Computed values

Crystal	Space group	System	Functional	Remark	Result	measured
Al2TeSe4	I4/m	P incorporated on the Se sublattice, substitution level 1/16	PBEsol+D3(BJ)	doubtful: the moment doesn't fit the electron count, so bands are partly filled on this k-mesh	net magnetic moment of the simulation cell (spin only) 0.626 μB; highest spin moment of any atom 0.140 μB	-
TiAl3	-	(111) film, about 11 Å thick, with Pt for the outermost Al	PBEsol+DMFT	-	max. long-lived d moment (PM state) 0.432 μB; maximum short-time (τ = 0) d-shell moment 1.681 μB; mass enhancement m*/m 1.223	-
Ca5Ag	P4/mmm	(110) surface, 8.0 Å film	DFT-PBEsol	-	average DOS within approximately ±0.2 eV of the Fermi level 1.139 states/eV per atom	-
NaCrSe2	R3m	-	DFT (LDA)	-	magnetic moment 0.75 Bohr magnetons per atom	NaCrSe2 (R-3m): saturation moment per atom 0.75 μB (single crystal, in a saturating field, 2 K, SQUID magnetometry)
Rh4CoAl5(110) surface	P4/mmm	8.3-Å-thick slab	HISS	-	average DOS within approximately ±0.2 eV of the Fermi level 0.240 states/eV per atom; spin polarization P close to the Fermi level -1.18 %; highest spin moment of any atom 1.695 μB	-
Ta4CN	C2/m	(010) surface, 6.2 Å film	DFT-r2SCAN	-	work function Φ 3.64 eV	-
V2AgGa	P21/m	-	rev-vdW-DF2	-	average DOS within approximately ±0.4 eV of the Fermi level 0.779 states/eV per atom	-
NbAuAl	P-6m2	neutral Nb vacancy, 36-atom cell	DFT-PBEsol	-	average DOS within approximately ±0.4 eV of the Fermi level 0.601 states/eV per atom	-
RuCo4In3	P4/mmm	-	DFT-PBEsol	-	magnetic moment 0.54 Bohr magnetons per atom	-
RuCoNi	I4mm	-	MACE-MPA-0 (machine-learned potential)	-	Hill shear modulus 120.9 GPa; E_Hill 308.0 GPa; elastic modulus C11 387.8 GPa; elastic modulus C12 123.4 GPa; elastic modulus C13 170.2 GPa; elastic modulus C33 340.3 GPa	-
In2S2Se	I41md	Po incorporated on the S sublattice, substitution level 1/16	DFT-HSE06	-	theoretical widest gap in the density of states around EF 2.373 eV; theoretical gap between the highest occupied and lowest unoccupied levels 2.373 eV	-
Zn2OSe	I-42d	As incorporated on the Se sublattice, substitution level 1/8	sX-LDA	-	theoretical gap between the highest occupied and lowest unoccupied levels 0.465 eV; net magnetic moment of the simulation cell (spin only) 1 μB; highest spin moment of any atom 0.338 μB	-
TiMnO4(001) surface	P2/c	9.7-Å-thick slab	DFT-r2SCAN	not the ground state	E_vac − E_VBM 6.95 eV	-
NiSnO3	R-3	-	DFT-HSE06	-	magnetic moment 0.40 Bohr magnetons per atom	-
AuCu3Sn2Bi2	P3m1	(11-20) surface, 6.4 Å film	DFT-HSE06	doubtful	average DOS within approximately ±0.2 eV of the Fermi level 0.366 states/eV per atom	-
ordered Mg0.5Cd0.5I2	P2/m	atomically thin sheet, 1 monolayer	TASK	-	E_vac − E_VBM 6.77 eV	-